In the lab, InSe (rhombohedral, R3m) shows a band gap of 1.32 eV (indirect). When InSe [I4/mcm] is calculated with HSE06, the calculated band gap is 0.3 eV.
When PtCuNi [No. 216] is calculated with r2SCAN, the volume is 15 Å³/atom.
When cubic CsSnBr3 [Pm-3m] is calculated with PBE, the mean electron mass is 0.14 m_e.
When NaPCrO4 [No. 148] is calculated with r2SCAN, the net moment is 0.6 μB/atom.
We ran PBE on B2 IrAl [Pm-3m] and found that its volume is 14 Å³/atom.
When In2Ga3Sb5 [I-4m2] (+2.4% biaxial strain in the (001) plane, other dimensions held) is calculated with PET-OMat-S+D3(BJ) (machine-learned potential), the energy relative to the unstrained cell is 10.46 meV/atom and the mean in-plane stress, positive in tension is 2.133 GPa.
We ran vdW-DF-C09 on H12CuPbN2O6 [No. 2] (remark: doubtful: it includes the strain energy of another functional's geometry) and found that its energy of formation is -0.8 eV/atom.
When unstrained La2Ti2O7 (P21) is measured, the volume is 12.65 Å³/atom (diffraction). When lanthanum dititanate [No. 36] (-1% biaxial strain in the (010) plane) is calculated with PBEsol, the volume is 12 Å³/atom.
We ran PET-MAD-S 1.6 (machine-learned potential) on In3Ga2Al3P8 [No. 8] (-0.75% biaxial strain in the (001) plane) and found that its volume is 22 Å³/atom.
When Hf3ZrO8 [No. 115] (+3% biaxial strain in the (110) plane, other dimensions held) is calculated with PBEsol, the mean electron mass is 1.02 m_e.
We ran LDA on Bi2SbS3 [No. 156] and found that its elastic constant C44 is 35.00 GPa.
When FePt3B4 [No. 6] is calculated with optB88-vdW (remark: doubtful: it includes the strain energy of another functional's geometry), the energy of formation is 0.0 eV/atom.
When SnGeO2 [P4mm] is calculated with HSE06@PBE, the calculated smallest direct gap is 2.489 eV.
We ran rigid-ion Morse (force field) on ZrGeSi2O8 [Pm] and found that its lowest optical phonon at the zone centre (negative if imaginary) is -161.3 cm⁻¹.
When HfTiN2O [No. 8] is calculated with MACE-MPA-0 (machine-learned potential), the energy of formation is -2.1 eV/atom.
When RuPdPtNi [No. 47] (on the lattice of RuCoPtNi) is calculated with PBEsol, the density of states within about 0.2 eV of the Fermi level is 1.316 states/eV per atom, the mean Fermi velocity is 3.319 10⁵ m/s and the largest spin moment on one atom is 0.001 μB.